Calculations on AuIrHf4 [No. 123] with GGA-PBEsol (remark: without LO-TO splitting) yield a top zone-centre optical mode of 174 1/cm. In the lab, SrSi2 (P4332) shows a bulk modulus of 50.3 GPa (SrSi2 type). Calculations on SrSi2 [P4332] with r²SCAN yield a bulk modulus B0 of 64 GPa. Calculations on Al2Ga2PAs3 [No. 42] ((001) biaxial strain, ε = -0.75%) with r²SCAN+D4 yield an E_strained − E_unstrained of 1.007 meV/atom and a mean in-plane stress σ∥ (positive = tensile) of -0.989 GPa. With optB88-vdW, we obtain for Cu3Ti [No. 221] an E_form of 0.11 eV/atom. With PET-OMAD-S (machine-learned potential), we obtain for Al6P5As [Pmm2] a volume per atom of 20.8 A^3/atom. Calculations on Cu3Zn [No. 225] with r²SCAN yield a volume per atom of 11.9 A^3/atom. With Hartree-Fock, we obtain for γ-trigermanium tetranitride [No. 227] a calculated energy gap of 11.04 eV. With HSE, we obtain for Al2RhRu2Ti [No. 99] a volume per atom of 13.5 A^3/atom. Calculations on RuZn3 [Pmmm] with optB86b-vdW yield a N(E) within ~0.2 eV of EF of 0.731 states/eV per atom and an average Fermi velocity of 3.905 10⁵ m/s. Calculations on HgZn3Mg2O6 [No. 5] with HSE yield a theoretical density of 7.179 g/cm^3, an average nearest-neighbor distance ⟨dNN⟩ of 2.072 Å, a lattice constant a of 5.361 Å, a unit cell dimension b of 9.295 Å, a unit-cell parameter c of 5.355 Å and a lattice parameter β (conventional cell) of 110.2 °. In experiments on unstrained Ag3PS4 (Pmn21), the band gap is 2.43 eV (powder, diffuse reflectance). With mBJ, we obtain for silver orthothiophosphate (Ag3PS4) [No. 215] ((111) biaxial strain, ε = +1.5%) a calculated direct band gap of 1.815 eV. Calculations on CuPdTiHf [No. 99] with GGA-PBEsol yield a N(E) within ~0.2 eV of EF of 0.546 states/eV per atom, an average Fermi velocity of 3.762 10⁵ m/s, a GH of 66.20 GPa, a Young's modulus E in the Hill approximation of 173.4 GPa, a C11 of 201.7 GPa and a C12 of 125.2 GPa. Calculations on SnPd4Y2Si3 [No. 38] with PET-OMat-S (machine-learned potential) yield a bulk modulus B0 of 114 GPa. As measured, HgS (α (cinnabar), P3121) has a density of 8.187 g/cm³. Calculations on mercury(II) sulfide (HgS) [No. 136] with r²SCAN yield a lattice constant a of 7.199 Å, a unit-cell parameter c of 4.221 Å, a theoretical density of 7.064 g/cm^3, an average nearest-neighbor distance ⟨dNN⟩ of 2.515 Å and an average distance between S and its 4 nearest neighbours of 2.574 Å. With MS-PBEl, we obtain for NbTa2 [No. 139] a volume per atom of 17.8 A^3/atom. Calculations on rock-salt titanium(IV) carbide [No. 225] with WC yield a N(E) within ~0.4 eV of EF of 0.162 states/eV per atom. With HSE, we obtain for InCu2Ta [No. 225] a bulk modulus B0 of 151 GPa. With r²SCAN+D3(BJ), we obtain for nitrogen(IV) oxide (NO2) [No. 2] (under an applied pressure of 2 GPa) a lowest optical phonon frequency at Γ (imaginary shown as negative) of 103.0 1/cm. With SevenNet-l3i5 (machine-learned potential), we obtain for CoSr2O2Cl2 [No. 139] (remark: without LO-TO splitting) a top zone-centre optical mode of 398 1/cm. With LDA+U, we obtain for cuprous tetrachloroaluminate (CuAlCl4) [No. 82] a lowest optical phonon frequency at Γ (imaginary shown as negative) of 70.27 1/cm. Calculations on TiMoSSe3 [P3m1] (-0.8% biaxial strain in the (0001) plane) with r²SCAN+D3(BJ) yield a N(E) within ~0.2 eV of EF of 0.269 states/eV per atom, an E_strained − E_unstrained of 1.706 meV/atom and a mean in-plane stress σ∥ (positive = tensile) of -1.716 GPa. With HSE, we obtain for Pd5SiP [No. 123] a calculated energy gap of 0.00 eV. With HSE, we obtain for VTa5 [No. 123] (-1.5% axial strain in the [110] direction) a lowest optical phonon frequency at Γ (imaginary shown as negative) of 47.57 1/cm. With HISS, we obtain for BiHfMg [No. 129] (remark: without LO-TO splitting) a top zone-centre optical mode of 235 1/cm.